First-principles data

Task: estimate the LDA result for tetragonal NbHfPb2O6 (P4/mmm, tetragonal) (uniaxially strained by -3% along [100]).
Answer: c-axis lattice parameter 8.159 Å, density 9.965 g/cc, average nearest-neighbor distance ⟨dNN⟩ 2.156 Å, shortest center-to-vertex distance in the Hf coordination polyhedron 1.961 Å, distance from Hf to its farthest first-shell neighbor 2.069 Å and average lateral strain 0.718 %

Q: What does r2SCAN give for tetragonal NbScSr2O6 (I4/m, tetragonal) (uniaxially strained by +1.5% along [100])?
A: The c-axis lattice parameter is 8.145 Å, the density is 5.124 g/cc, the average nearest-neighbor distance ⟨dNN⟩ is 2.125 Å, the shortest center-to-vertex distance in the Sr coordination polyhedron is 2.617 Å, the distance from Sr to its farthest first-shell neighbor is 2.880 Å and the average lateral strain is -0.349 %.

Q: What does r2SCAN give for tetragonal PbCdCs2Br6 (P4/mmm, tetragonal) (-1.5% (100) biaxial strain)?
A: The c-axis lattice parameter is 11.17 Å, the density is 4.746 g/cc, the average nearest-neighbor distance ⟨dNN⟩ is 3.010 Å, the shortest center-to-vertex distance in the Cd coordination polyhedron is 2.642 Å, the distance from Cd to its farthest first-shell neighbor is 2.919 Å and the strain component in the direction normal to (100) is 0.641 %.

Task: estimate the rev-vdW-DF2 result for hexagonal TaBiTe4 (P-6m2, hexagonal) (uniaxially strained by -2.25% along [11-20]).
Answer: c-axis lattice parameter 14.76 Å, density 8.402 g/cc, average nearest-neighbor distance ⟨dNN⟩ 2.971 Å, shortest center-to-vertex distance in the Bi coordination polyhedron 3.133 Å, distance from Bi to its farthest first-shell neighbor 3.157 Å and average lateral strain 0.568 %

Experiment gives unstrained SnSrLi2S4 (tetragonal, I-42m) a density of 3.296 g/cm³ (calculated from X-ray cell). Experiment gives unstrained SnSrLi2S4 (I-42m) a = 6.659, c = 7.918 Å (296 K, diffraction).
Task: estimate the PBEsol result for tetragonal SnSrLi2S4 (I-42m, tetragonal) (uniaxially strained by +2.4% along [100]).
Answer: c-axis lattice parameter 7.752 Å, density 3.312 g/cc, average nearest-neighbor distance ⟨dNN⟩ 2.500 Å, shortest center-to-vertex distance in the Li coordination polyhedron 2.448 Å, distance from Li to its farthest first-shell neighbor 2.499 Å and average lateral strain -0.707 %

Task: estimate the PBE result for trigonal Cr5Te8 (P-3m1, trigonal) (+2% (0001) biaxial strain) (remark: doubtful).
Answer: c-axis lattice parameter 6.042 Å, distance from Cr to its farthest first-shell neighbor 3.021 Å and strain component in the direction normal to (0001) -2.125 %

Q: What does PBE give for Cs2ZrF4Br2 (P4/mmm) (-1% uniaxial strain along [001]) (remark: doubtful)?
A: The c-axis lattice parameter is 12.21 Å.

Q: What does PBEsol give for Li8ZrO6 (R-3) (at 9 GPa) (remark: doubtful)?
A: The c-axis lattice parameter is 15.06 Å.

In the lab, unstrained Mn2La2O3Se2 (I4/mmm) shows c = 18.85 Å (powder, 295 K, combined X-ray and neutron Rietveld refinement).
Q: What does r2SCAN give for tetragonal Mn2La2O3Se2 (I4/mmm, tetragonal) (uniaxially strained by -1% along [100])?
A: The c-axis lattice parameter is 19.23 Å, the density is 6.111 g/cc, the average nearest-neighbor distance ⟨dNN⟩ is 2.355 Å, the shortest center-to-vertex distance in the Mn coordination polyhedron is 2.034 Å, the distance from Mn to its farthest first-shell neighbor is 2.061 Å and the average lateral strain is 0.369 %.

Task: estimate the PBE result for tetragonal ordered Sn0.75Si0.25 (P-4m2, tetragonal) (-3% (100) biaxial strain).
Answer: c-axis lattice parameter 6.181 Å, density 5.153 g/cc, average nearest-neighbor distance ⟨dNN⟩ 2.678 Å, shortest center-to-vertex distance in the Sn coordination polyhedron 2.625 Å, distance from Sn to its farthest first-shell neighbor 2.811 Å and strain component in the direction normal to (100) 2.262 %

When PdLi (P-6m2) is measured, a = 2.767, c = 4.131 Å (diffraction).
Q: What does PBEsol give for hexagonal PdLi (P-6m2, hexagonal) (remark: doubtful)?
A: The c-axis lattice parameter is 4.143 Å.

Q: What does PBE give for tetragonal VCrO4 (P-421m, tetragonal) (-1.2% (100) biaxial strain)?
A: The c-axis lattice parameter is 5.681 Å, the density is 4.695 g/cc, the average nearest-neighbor distance ⟨dNN⟩ is 1.882 Å, the shortest center-to-vertex distance in the Cr coordination polyhedron is 1.926 Å, the distance from Cr to its farthest first-shell neighbor is 1.949 Å and the strain component in the direction normal to (100) is 1.485 %.

When unstrained NbKO3 (orthorhombic, Amm2) is measured, the density is 4.621 g/cm³ (single crystal).
Task: estimate the PBE result for rhombohedral perovskite NbKO3 (uniaxially strained by -0.5% along [11-20]).
Answer: c-axis lattice parameter 7.062 Å, density 4.463 g/cc, average nearest-neighbor distance ⟨dNN⟩ 2.067 Å, shortest center-to-vertex distance in the Nb coordination polyhedron 1.877 Å, distance from Nb to its farthest first-shell neighbor 1.903 Å and average lateral strain 0.212 %

Q: What does PBEsol give for Hf2GeSiTe2 (P-4m2) (+2% biaxial strain in the (001) plane) (remark: doubtful)?
A: The c-axis lattice parameter is 8.544 Å, the density is 9.722 g/cc and the strain component in the direction normal to (001) is -7.044 %.

Experimentally, unstrained Ni2YSi2 (I4/mmm) has a = 3.963, c = 9.544 Å (powder X-ray diffraction).
Q: What does PBEsol give for tetragonal Ni2YSi2 (I4/mmm, tetragonal) (uniaxially strained by +0.8% along [100])?
A: The c-axis lattice parameter is 9.432 Å, the density is 5.952 g/cc, the average nearest-neighbor distance ⟨dNN⟩ is 2.430 Å, the shortest center-to-vertex distance in the Y coordination polyhedron is 3.035 Å, the distance from Y to its farthest first-shell neighbor is 3.083 Å and the average lateral strain is -0.203 %.

Task: estimate the PBEsol result for AlB2P2As (P3m1) (+1% biaxial strain in the (10-10) plane).
Answer: c-axis lattice parameter 9.071 Å, density 3.490 g/cc, average nearest-neighbor distance ⟨dNN⟩ 2.078 Å, shortest center-to-vertex distance in the Al coordination polyhedron 2.361 Å, distance from Al to its farthest first-shell neighbor 2.394 Å and strain component in the direction normal to (10-10) -0.572 %

Task: estimate the PBE result for tetragonal Sn2SrPbO6 (P4mm, tetragonal) (remark: doubtful).
Answer: c-axis lattice parameter 8.296 Å

Task: estimate the PBEsol result for tetragonal AlGa2P3 (I-4m2, tetragonal) (uniaxially strained by -0.5% along [100]).
Answer: c-axis lattice parameter 16.37 Å, density 3.559 g/cc, average nearest-neighbor distance ⟨dNN⟩ 2.355 Å, shortest center-to-vertex distance in the P coordination polyhedron 2.352 Å, distance from P to its farthest first-shell neighbor 2.362 Å and average lateral strain 0.122 %

Task: estimate the LDA result for rhombohedral CoIr (R-3m, rhombohedral) (uniaxially strained by +3.6% along [11-20]).
Answer: c-axis lattice parameter 12.24 Å, density 16.88 g/cc, average nearest-neighbor distance ⟨dNN⟩ 2.544 Å, shortest center-to-vertex distance in the Ir coordination polyhedron 2.544 Å, distance from Ir to its farthest first-shell neighbor 2.706 Å and average lateral strain -0.858 %

Task: estimate the PBE result for tetragonal Ag3LiCl2Br2 (P4mm, tetragonal) (uniaxially strained by +1% along [100]).
Answer: c-axis lattice parameter 11.31 Å, density 5.069 g/cc, average nearest-neighbor distance ⟨dNN⟩ 2.693 Å, shortest center-to-vertex distance in the Cl coordination polyhedron 2.454 Å, distance from Cl to its farthest first-shell neighbor 2.854 Å and average lateral strain -0.417 %

Task: estimate the PBE result for trigonal Al2ScIn3N6 (P31m, trigonal) (uniaxially strained by -2.4% along [11-20]).
Answer: c-axis lattice parameter 5.518 Å, density 5.317 g/cc, average nearest-neighbor distance ⟨dNN⟩ 1.994 Å, shortest center-to-vertex distance in the N coordination polyhedron 1.889 Å, distance from N to its farthest first-shell neighbor 2.201 Å and average lateral strain 0.736 %

Task: estimate the PBE result for trigonal Mn5MgS3Se3 (P3m1, trigonal) (-1.5% (10-10) biaxial strain).
Answer: c-axis lattice parameter 19.63 Å, density 3.643 g/cc, average nearest-neighbor distance ⟨dNN⟩ 2.470 Å, shortest center-to-vertex distance in the Mn coordination polyhedron 2.399 Å, distance from Mn to its farthest first-shell neighbor 2.574 Å and strain component in the direction normal to (10-10) 1.731 %

Task: estimate the PBE result for Ga4AlN5 (I-4m2) (-1.5% biaxial strain in the (100) plane).
Answer: c-axis lattice parameter 22.23 Å, density 5.531 g/cc, average nearest-neighbor distance ⟨dNN⟩ 1.932 Å, shortest center-to-vertex distance in the N coordination polyhedron 1.892 Å, distance from N to its farthest first-shell neighbor 1.964 Å and strain component in the direction normal to (100) 0.827 %

Q: What does PBEsol give for Au6BSi2 (P-62m) (remark: doubtful)?
A: The c-axis lattice parameter is 2.771 Å.

Q: What does PBEsol give for hexagonal ordered Sn1.5Ge1.5N4 (P-6, hexagonal) (uniaxially strained by +2% along [1-100])?
A: The c-axis lattice parameter is 3.238 Å, the density is 5.685 g/cc, the average nearest-neighbor distance ⟨dNN⟩ is 1.899 Å, the shortest center-to-vertex distance in the Ge coordination polyhedron is 1.833 Å, the distance from Ge to its farthest first-shell neighbor is 1.897 Å and the average lateral strain is -0.569 %.

Experimentally, unstrained PbMo0.5W0.5O4 (alloy, tungstenian wulfenite (chillagite), I41/a) has a density of 7.5 g/cm³ (single crystal, natural mineral, specific gravity, W:Mo about 1:1).
Q: What does PBE give for tetragonal MoWPb2O8 (I-4, tetragonal) (+1.5% (100) biaxial strain)?
A: The c-axis lattice parameter is 12.45 Å, the density is 7.190 g/cc, the average nearest-neighbor distance ⟨dNN⟩ is 1.938 Å, the shortest center-to-vertex distance in the W coordination polyhedron is 1.805 Å, the distance from W to its farthest first-shell neighbor is 1.811 Å and the strain component in the direction normal to (100) is -1.649 %.

Q: What does PBEsol give for Fe5Co4Mn (P4/mmm) (remark: doubtful)?
A: The c-axis lattice parameter is 14.02 Å.

In the lab, unstrained SiC (4H, P63mc) shows a = 3.073, c = 10.115 Å and a density of 3.21 g/cm³.
Task: estimate the PBEsol result for 4H-SiC (+1% (10-10) biaxial strain).
Answer: c-axis lattice parameter 10.18 Å, density 3.163 g/cc, average nearest-neighbor distance ⟨dNN⟩ 1.889 Å, shortest center-to-vertex distance in the Si coordination polyhedron 1.888 Å, distance from Si to its farthest first-shell neighbor 1.912 Å and strain component in the direction normal to (10-10) -0.332 %

Experiment gives unstrained InPS4 (tetragonal, I-4) c = 9.02 Å and a density of 3.16 g/cm³.
Q: What does PBE give for tetragonal InPS4 (I-4, tetragonal) (uniaxially strained by +1% along [100])?
A: The c-axis lattice parameter is 9.086 Å, the density is 2.892 g/cc, the average nearest-neighbor distance ⟨dNN⟩ is 2.137 Å, the shortest center-to-vertex distance in the In coordination polyhedron is 2.524 Å, the distance from In to its farthest first-shell neighbor is 2.525 Å and the average lateral strain is -0.199 %.

Q: What does rev-vdW-DF2 give for GaN (P63/mmc) (at 1.5 GPa) (remark: doubtful)?
A: The c-axis lattice parameter is 6.723 Å.

As measured, unstrained WS2 (P63/mmc) has c = 12.352 Å (synchrotron powder XRD). As measured, unstrained WS2 (tungstenite, hexagonal, P63/mmc) has a density of 7.5 g/cm³ (283 K).
Q: What does PBE+D3(BJ) give for hexagonal WS2 (P63/mmc, hexagonal) (uniaxially strained by +1% along [11-20])?
A: The c-axis lattice parameter is 12.12 Å, the density is 7.821 g/cc, the average nearest-neighbor distance ⟨dNN⟩ is 2.405 Å, the shortest center-to-vertex distance in the W coordination polyhedron is 2.405 Å, the distance from W to its farthest first-shell neighbor is 2.413 Å and the average lateral strain is -0.169 %.

Q: What does PBEsol give for tetragonal Hf2GeSiO8 (I-4, tetragonal) (+1.2% (110) biaxial strain)?
A: The c-axis lattice parameter is 10.53 Å, the density is 8.069 g/cc, the average nearest-neighbor distance ⟨dNN⟩ is 1.788 Å, the shortest center-to-vertex distance in the Ge coordination polyhedron is 1.775 Å, the distance from Ge to its farthest first-shell neighbor is 1.779 Å and the strain component in the direction normal to (110) is -0.954 %.